formula, symmetry, case, functional, calculated VBM–CBM gap [eV], experiment
MgZnO2, P3m1, [1-100] axis strained uniaxially by -1%, HSE06@PBE, 3.4, "MgZnO2 (alloy, P63mc): band gap 4.5 eV (film)"
Nb2CN, C2/m, [100] axis strained uniaxially by +3%, DFT-PBE, 0.0, -